{"compound": "KSc2NbO6", "space_group": "R3", "method": "WC", "theoretical E_gap [eV]": 3.35}
{"compound": "Pd5 Zn1 Zr1", "space_group": "P4/mmm", "method": "LDA", "remark": "doubtful: it includes the strain energy of another functional's geometry", "E_f [eV/atom]": -0.58}
{"compound": "B2 Ru3 U1", "space_group": "P6/mmm", "experimental value": "volume = 12.81 Å³/atom (diffraction)", "method": "MS-B86bl", "volume per atom [Å³ per atom]": 12.7}
{"compound": "Mg2 N3 Ta1", "space_group": "C2/c", "system": "+1.5% uniaxial deformation along [010], cell otherwise fixed", "method": "MACE-MPA-0 (machine-learned potential)", "E_strained − E_unstrained [meV per atom]": 1.301, "uniaxial stress (+ tensile, − compressive) [GPa]": 2.238}
{"compound": "Pd1 V5", "space_group": "C2/m", "system": "(001) in-plane biaxial strain of -0.75%", "method": "r²SCAN", "longest Pd bond length in the first coordination shell [Å]": 3.020, "ε⊥ (normal to the (001) plane) [%]": 0.712}
{"compound": "Mn7 Ni1", "space_group": "Im-3m", "method": "LDA", "net magnetization [Bohr magnetons per atom]": 0.21}
{"compound": "Ba1 Cu1 La1 S2 Se1", "space_group": "Cmcm", "system": "(100) in-plane biaxial strain of +3%", "method": "BEEF-vdW", "theoretical E_gap [eV]": 1.34}
{"compound": "Hg1 Pb2 S5 Sn2", "space_group": "Cm", "system": "(001) in-plane biaxial strain of +0.5%", "method": "GGA-PBEsol", "volume per atom [Å³ per atom]": 24.7}